Simulation summary

| formula | symmetry | system | theory | result | measured |
|---|---|---|---|---|---|
| ordered MgS0.5Se0.5 | R3m, No. 160 | In_Mg (next to 3 S and 1 Se), 1/14 substitution | r2SCAN meta-GGA | lattice constant a 4.141 Å; lattice constant c 20.05 Å; mean distance from the doped site to its 4 nearest neighbours 2.724 Å; change in volume per atom 1.984 % | - |
| cadmium indium selenide | P-42m, No. 111 | - | r2SCAN meta-GGA | lattice constant a 5.835 Å; lattice constant c 6.031 Å | a = 5.817 Å (pseudocubic) |
| sulvanite-type copper tantalum selenide | - | - | r2SCAN meta-GGA | lattice constant a 5.667 Å | a = 5.654 Å (powder) |
| carbon | R-3m, No. 166 | - | rev-vdW-DF2 | lattice constant a 2.465 Å; lattice constant c 20.48 Å; density 2.220 g/cm³; mean distance to the nearest neighbour 1.423 Å; mean spacing of the layers 3.414 Å | C (lonsdaleite (hexagonal diamond), P63/mmc): density 3.51 g/cm³ (calculated density) |
| ordered W0.5Mo0.5Se2 | P-6m2, No. 187 | Sb_W, 1/4 substitution | rev-vdW-DF2 | lattice constant a 3.397 Å; lattice constant c 12.87 Å; mean distance from the doped site to its 6 nearest neighbours 2.697 Å; change in volume per atom 4.155 % | - |
| ferroelectric LiTaO3 | R3c | - | DFT (PBE) | lattice constant a 5.193 Å; lattice constant c 13.93 Å | a = 5.151, c = 13.775 Å (synchrotron powder X-ray diffraction) |
| orthorhombic YBa2Cu3O7 | - | Cl_O (site 3 of 4), 7.14% Cl substitution | r2SCAN meta-GGA | lattice constant a 3.802 Å; lattice constant b 3.896 Å; lattice constant c 13.26 Å; mean distance from the doped site to its 2 nearest neighbours 2.299 Å; change in volume per atom 14.08 % | - |
| In2PSb | R3m | S substituting for P, 25% S | DFT (PBE) | lattice constant a 4.506 Å; lattice constant c 21.80 Å; mean distance from the doped site to its 4 nearest neighbours 2.745 Å; change in volume per atom 2.062 % | - |
| 12R-lead(II) iodide | - | - | PBE+D3(BJ) | lattice constant a 4.544 Å; lattice constant c 41.92 Å; density 6.128 g/cm³; mean distance to the nearest neighbour 3.237 Å; mean spacing of the layers 6.987 Å | a = 4.557, c = 41.874 Å (diffraction); PbI2 (hexagonal (brucite type), P-3m1): density 6.16 g/cm³ |
| YBr | P-3m1 | - | r2SCAN+D3(BJ) | lattice constant a 3.761 Å; lattice constant c 9.986 Å | - |
| YScInN3 | Imm2 | Sn substituting for In, 1 in 9 | r2SCAN meta-GGA | lattice constant a 3.314 Å; lattice constant b 4.727 Å; lattice constant c 9.880 Å; mean distance from the doped site to its 6 nearest neighbours 2.295 Å; change in volume per atom -0.149 % | - |
| Hf3Ge2 | P4/mbm | Sc substituting for Hf (6-fold site), 1 in 18 | r2SCAN meta-GGA | lattice constant a 7.119 Å; lattice constant c 3.710 Å; mean distance from the doped site to its 6 nearest neighbours 2.810 Å; change in volume per atom 0.322 % | - |
| GaAl2P3 | I-4m2, No. 119 | - | DFT (PBEsol) | lattice constant a 3.864 Å; lattice constant c 16.36 Å; density 2.946 g/cm³; mean distance to the nearest neighbour 2.364 Å; shortest distance between two atoms 2.362 Å | - |
| Ti4AlN3 | P6_3/mmc, No. 194 | As_N (site 1 of 2), 16.7% As substitution | DFT (PBE) | lattice constant a 3.015 Å; lattice constant c 24.99 Å; mean distance from the doped site to its 6 nearest neighbours 2.712 Å; change in volume per atom 8.010 % | - |
| ScTlS2 | P6_3/mmc, No. 194 | Ca_Tl, 1/8 substitution | r2SCAN meta-GGA | lattice constant a 3.772 Å; lattice constant c 14.98 Å; mean distance from the doped site to its 6 nearest neighbours 2.972 Å; change in volume per atom -0.611 % | - |
| RhF3 | R-3c | - | DFT (PBE) | lattice constant a 4.998 Å; lattice constant c 13.77 Å | a = 4.874, c = 13.579 Å (diffraction) |
| strontium hexaboride | Pm-3m, No. 221 | La_Sr, 1/8 substitution | r2SCAN meta-GGA | lattice constant a 4.184 Å; mean distance from the doped site to its 24 nearest neighbours 3.073 Å; change in volume per atom -0.490 % | - |
| ordered Mg2.5Zn2.5Ag | Pm, No. 6 | - | DFT (PBEsol) | lattice constant a 5.175 Å; lattice constant b 2.967 Å; lattice constant c 13.76 Å; density 5.218 g/cm³; mean distance to the nearest neighbour 2.771 Å; β of the conventional cell 90.29 ° | - |
| ordered Mo0.75W0.25S2 | Imm2, No. 44 | - | r2SCAN+D3(BJ) | lattice constant a 3.168 Å; lattice constant b 24.72 Å; lattice constant c 5.489 Å | - |
| AlB2-type yttrium diboride | - | C_B, 12.5% C substitution | r2SCAN meta-GGA | lattice constant a 3.237 Å; lattice constant c 3.883 Å; mean distance from the doped site to its 3 nearest neighbours 1.845 Å; change in volume per atom -3.354 % | - |
| hcp cobalt | - | - | DFT (PBEsol) | lattice constant a 2.455 Å; lattice constant c 3.960 Å | a = 2.5 Å |
| ErRuNiSi2 | I-4m2, No. 119 | - | DFT (PBE) | lattice constant a 3.969 Å; lattice constant c 10.04 Å; density 8.044 g/cm³; mean distance to the nearest neighbour 2.496 Å; shortest distance between two atoms 2.353 Å | - |
| AlTaO4 | C2/m | - | r2SCAN meta-GGA | lattice constant a 12.14 Å; lattice constant b 3.781 Å; lattice constant c 6.463 Å; density 6.390 g/cm³; mean distance to the nearest neighbour 1.864 Å; β of the conventional cell 107.7 ° | a = 12.135, b = 3.776, c = 6.449 Å (database entry for the structure in Z. Anorg. Allg. Chem. 596, on the paper's own axes); AlTaO4 (alumotantite, Pbcn): density 7.47 g/cm³ |
| SnSi5 | P-3m1, No. 164 | P_Si (site 3 of 5), 10% P substitution | DFT (PBEsol) | lattice constant a 3.976 Å; lattice constant c 19.16 Å; mean distance from the doped site to its 4 nearest neighbours 2.331 Å; change in volume per atom -1.018 % | - |
| Cd4Zn2S3Se3 | P3m1, No. 156 | As_S (next to 1 Cd and 3 Zn), 1/9 substitution | r2SCAN meta-GGA | lattice constant a 4.130 Å; lattice constant c 20.48 Å; mean distance from the doped site to its 4 nearest neighbours 2.509 Å; change in volume per atom 0.520 % | - |
| ZrTi2N3 | P-3m1, No. 164 | Sn_Ti, 1/8 substitution | DFT (PBE) | lattice constant a 3.130 Å; lattice constant c 7.617 Å; mean distance from the doped site to its 6 nearest neighbours 2.198 Å; change in volume per atom 3.067 % | - |
| PtPdSi | I-4m2 | - | DFT (PBE) | lattice constant a 4.054 Å; lattice constant c 5.731 Å | - |
| WTiO4 | Imm2, No. 44 | Al_Ti, 1/4 substitution | DFT (PBEsol) | lattice constant a 3.862 Å; lattice constant b 6.051 Å; lattice constant c 8.902 Å; mean distance from the doped site to its 5 nearest neighbours 1.849 Å; change in volume per atom 8.445 % | - |
| WMoS2Se2 | P3m1, No. 156 | - | PBE+D3(BJ) | lattice constant a 3.214 Å; lattice constant c 12.45 Å | - |
| gamma-TiCu | - | - | DFT (PBE) | lattice constant a 3.125 Å; lattice constant c 5.917 Å; density 6.404 g/cm³; mean distance to the nearest neighbour 2.605 Å; shortest distance between two atoms 2.568 Å | a = 3.107, c = 5.919 Å (γ, B11); TiCu (amorphous): density 6.25 g/cm³ |
| TiBi2AlO6 | R-3 | - | DFT (PBEsol) | lattice constant a 5.540 Å; lattice constant c 12.90 Å; density 8.553 g/cm³; mean distance to the nearest neighbour 2.027 Å; shortest distance between two atoms 1.918 Å | - |
| Cd2HgS2Se | P3m1, No. 156 | Bi_Se, 1/4 substitution | DFT (PBE) | lattice constant a 4.276 Å; lattice constant c 10.70 Å; mean distance from the doped site to its 4 nearest neighbours 2.858 Å; change in volume per atom 2.303 % | - |